Computed values

tetragonal NaZnSb (P4/nmm), +1.5% equibiaxial strain in (001) / DFT-PBEsol / volume: 24.3 Å³ per atom; vs measured: unstrained NaZnSb (P4/nmm): volume 24.61 Å³/atom (diffraction)
monoclinic CoAgCu6 (P2/m) / DFT (r2SCAN) / volume: 12.3 Å³ per atom
cubic Sr3SnS (Pm-3m) / HSE12s / volume: 35.9 Å³ per atom
Ca2PdIr3Ge2P2 (C2) / DFT (r2SCAN) / volume: 17.1 Å³ per atom
PbSnS3 (Cmcm) / hybrid DFT (HSE06) / volume: 23.7 Å³ per atom
orthorhombic CsRbSrH4 (Cmcm) / PET-OMat-S (machine-learned potential) / volume: 25.6 Å³ per atom
half-Heusler YNiBi (F-43m), +1% biaxial strain in the (001) plane / PET-OMat-S+D3(BJ) (machine-learned potential) / volume: 22.2 Å³ per atom
tetragonal Y2MnIr4As3 (P-4m2) / DFT (r2SCAN) (remark: not the ground state; doubtful) / volume: 17.6 Å³ per atom
rhombohedral CsBrF2 (R-3m) / hybrid DFT (HSE06) / volume: 32.1 Å³ per atom
monoclinic Sr2GeS3 (C2/c) / SevenNet-l3i5 (machine-learned potential) / volume: 26.3 Å³ per atom
rhombohedral Pb2SiC (R3m), under 1.5 GPa / DFT (r2SCAN) / volume: 21.2 Å³ per atom
Cr2VWN4 (P3m1) / DFT (r2SCAN) / volume: 10.5 Å³ per atom
tetragonal CS2 (P42/mnm), under 1 GPa / r2SCAN+D3(BJ) / volume: 23.8 Å³ per atom
orthorhombic Mg3MnO4 (Pmmm), +0.8% equibiaxial strain in (010) / PET-OMat-S (machine-learned potential) / volume: 10.2 Å³ per atom
rhombohedral Nb2IrGa3 (R-3m) / PET-OMat-S (machine-learned potential) / volume: 15.9 Å³ per atom
Sc5AsTe4 (Immm) / DFT (r2SCAN) / volume: 24.5 Å³ per atom
Ca3SnO5 (I4/mcm) / DFT-PBEsol / volume: 13.7 Å³ per atom
rhombohedral Pb4ZnSe5 (R-3m) / DFT-PBEsol / volume: 26.2 Å³ per atom
hexagonal Ti3Co2Au3 (P-62m), under 8 GPa / EAM (force field) / volume: 15.4 Å³ per atom
monoclinic InGaS2Se (Cm) / DFT (r2SCAN) / volume: 25.2 Å³ per atom
orthorhombic CI2Se4 (Pna21), under 6 GPa / rVV10 / volume: 24.6 Å³ per atom
monoclinic NbW2Mo8 (C2/m) / hybrid DFT (HSE06) / volume: 15.7 Å³ per atom
Mg5Zr4 (I4/mmm), +2% biaxial strain in the (110) plane / r2SCAN+D3(BJ) / volume: 22.7 Å³ per atom
CoPtNi4Si6 (Pmm2) / SevenNet-l3i5 (machine-learned potential) / volume: 11.9 Å³ per atom
monoclinic CuAgSiSSe2 (P21) / PET-MAD-S 1.6+D3(BJ) (machine-learned potential) / volume: 20.9 Å³ per atom
monoclinic ordered ZnS0.5Se0.5 (Cm) / Stillinger-Weber (force field) / volume: 21.4 Å³ per atom
GeBi2Se2Te2 (R-3m) / DFT (r2SCAN) / volume: 28.7 Å³ per atom
orthorhombic GaBPAs (Pmm2) / DFT-PBEsol / volume: 16.6 Å³ per atom
monoclinic Ru3Pt2Ni (C2/m) / r2SCAN+rVV10 / volume: 13.5 Å³ per atom
Nb2Ru (P-3m1) / DFT-PBEsol / volume: 16.0 Å³ per atom
GaNbO4 (C2/m), +1.5% uniaxial strain along [100] / DFT (r2SCAN) / volume: 12.6 Å³ per atom; vs measured: unstrained GaNbO4 (C2): volume 12.59 Å³/atom (diffraction)
monoclinic Au2In2S3Te (C2) / PET-OMat-S (machine-learned potential) / volume: 28.0 Å³ per atom